DFT results

When GdBi17Sb6Se36 (space group Pm, No. 6) is calculated with r2SCAN+rVV10 (remark: the magnetic order is undecided), the largest atomic moment is 7.00 μB, the magnetisation is 0.05 T and the lead of parallel spins over the best other order is 0.0 meV per magnetic atom. When CsRb2Bi2Nb3O12 (space group R-3m, No. 166) is calculated with r2SCAN, the volume is 19.7 Å³/atom. When LaZr2RuSb (lanthanum zirconium ruthenium antimonide) (space group P4/nmm, No. 129) is calculated with r2SCAN, the volume is 24.3 Å³/atom. When interstitial Cu in andalusite (Al2SiO5) is calculated with the study of a defect (r2SCAN, against HSE06's band edges), the defect's formation energy in mid-gap, under the growth that favours it is 2.34 eV and the mid-gap cost of interstitial Cu from its element is 2.34 eV. When CsNa2P11 (space group R32) is calculated with r2SCAN, the energy of formation is -0.34 eV/atom. We ran PBEsol on Zr36WAl17C18 (zirconium tungsten aluminum carbide) (space group P-6m2, No. 187) and found that its energy of formation is -0.67 eV/atom. We ran r2SCAN on CsMgTeBr (space group P21/c, No. 14) and found that its energy of formation is -1.50 eV/atom. When BaNbO3 (barium niobium oxide) (space group Cmcm, No. 63) is calculated with RPA on RPBE's orbitals, for r2SCAN+rVV10's lowest face, the surface energy by the RPA is 0.59 J/m². When TaO(AsO4) (space group P41212, No. 92) is calculated with r2SCAN, the net moment is 0.00 μB/atom. When TaW7 (space group Im-3m) is calculated with r2SCAN+rVV10, the shear modulus is 149 GPa and the Young's modulus is 385 GPa. When the (131) face of Sc2InO (scandium indium oxide) (space group Cmcm, No. 63) is calculated with r2SCAN+rVV10, the work function is 3.94 eV. We ran r2SCAN on SrMgSbF (space group P4/nmm, No. 129) and found that its energy of formation is -2.16 eV/atom. When Mn2GeTe4 (space group Pnma, No. 62) is calculated with r2SCAN+rVV10, the density is 5.73 g/cm³, the energy above competing phases is 36 meV/atom, the cohesive energy is 3.32 eV/atom and the states at Fermi level is 0.11 per eV per atom. We ran r2SCAN on MoRhSi2 (space group P21) and found that its energy of formation is -0.53 eV/atom. We ran r2SCAN on Zr3Ge5 (zirconium germanide) (space group Cmcm, No. 63) and found that its density is 7.18 g/cm³, its energy above competing phases is 5 meV/atom, its cohesive energy is 5.24 eV/atom and its states at Fermi level is 0.28 per eV per atom. We ran r2SCAN+rVV10 on bismuth sesquioxide (space group Fd-3m, No. 227) and found that its bulk modulus is 41 GPa. In the lab, Bi2O3 (alpha, monoclinic, P21/c) shows a bulk modulus of 85.4 GPa (powder, 300 K, high-pressure synchrotron XRD).